Simulation summary

Q: What does PBE+D3(BJ) give for BiSbTe3 (C2/m)?
A: The atomic volume is 32.6 Å³/atom.

Q: What does MACE-MPA-0 (machine-learned potential) give for monoclinic MgAl5 (P2/m)?
A: The atomic volume is 17.3 Å³/atom.

Q: What does DFT (LDA) give for orthorhombic ordered NaBiSe1.5S0.5 (Imm2)?
A: The atomic volume is 24.4 Å³/atom.

When FeAlF5 (Immm) is measured, the volume is 11.71 Å³/atom (diffraction).
Q: What does DFT-PBE give for orthorhombic FeAlF5 (Immm)?
A: The atomic volume is 12.3 Å³/atom.

Task: estimate the DFT-PBE result for tetragonal ZrCuInBi (P4/nmm).
Answer: atomic volume 21.5 Å³/atom

Task: estimate the DFT-PBE result for rhombohedral BaAl2TiO6 (R-3).
Answer: atomic volume 13.9 Å³/atom

Task: estimate the MACE-MPA-0 (machine-learned potential) result for monoclinic ordered In0.4Ga0.4Al0.2Sb0.2As0.8 (Cm).
Answer: atomic volume 27.1 Å³/atom

Task: estimate the DFT-PBEsol result for cubic AgW (Pm-3m).
Answer: atomic volume 16.0 Å³/atom

Q: What does DFT-PBE give for LaLuY2N3F3 (Pm)?
A: The atomic volume is 15.7 Å³/atom.

Q: What does PET-OMat-S (machine-learned potential) give for orthorhombic Fe3NiSi2 (Amm2)?
A: The atomic volume is 11.0 Å³/atom.

Experimentally, InAs (F-43m) has a volume of 27.79 Å³/atom (diffraction).
Q: What does DFT-PBEsol give for wurtzite InAs (P63mc)?
A: The atomic volume is 28.2 Å³/atom.

Q: What does MACE-MPA-0 (machine-learned potential) give for orthorhombic TiCoSi4 (Amm2)?
A: The atomic volume is 12.8 Å³/atom.

When LiI (Fm-3m) is measured, the volume is 27.00 Å³/atom (diffraction).
Task: estimate the DFT-r2SCAN result for cubic LiI (lithium iodide) (Fm-3m).
Answer: atomic volume 27.3 Å³/atom

Task: estimate the DFT-PBEsol result for monoclinic ZrTa2Ga9 (C2/m).
Answer: atomic volume 16.0 Å³/atom

Q: What does DFT-r2SCAN give for monoclinic Hf3W3Mo2N8 (Pm)?
A: The atomic volume is 10.7 Å³/atom.

Task: estimate the PET-MAD-S 1.6+D3(BJ) (machine-learned potential) result for monoclinic Y2Sc5N7 (C2/m).
Answer: atomic volume 12.1 Å³/atom

Measurements on LaIrSi3 (I4mm) find a volume of 18.04 Å³/atom (diffraction).
Q: What does DFT-PBEsol give for LaIrSi3 (I4mm)?
A: The atomic volume is 17.8 Å³/atom.

Q: What does PET-MAD-S 1.6 (machine-learned potential) give for trigonal HfZr2N3 (P-3m1)?
A: The atomic volume is 12.0 Å³/atom.

Task: estimate the DFT-PBEsol result for B3 aluminum phosphide.
Answer: atomic volume 20.5 Å³/atom

Task: estimate the DFT-PBE result for triclinic ordered YIn0.5Ga4.5N6 (P1).
Answer: atomic volume 13.1 Å³/atom

Q: What does DFT-PBE give for orthorhombic NbW2 (Fmmm)?
A: The atomic volume is 16.7 Å³/atom.

Q: What does PET-OMat-S (machine-learned potential) give for monoclinic Ti2WNiSi4 (Pm)?
A: The atomic volume is 14.3 Å³/atom.

Q: What does DFT-PBE give for TiGe2O6 (C2)?
A: The atomic volume is 16.1 Å³/atom.

Task: estimate the MACE-MPA-0 (machine-learned potential) result for trigonal ordered Mg0.75Zn0.25O (P3m1).
Answer: atomic volume 12.2 Å³/atom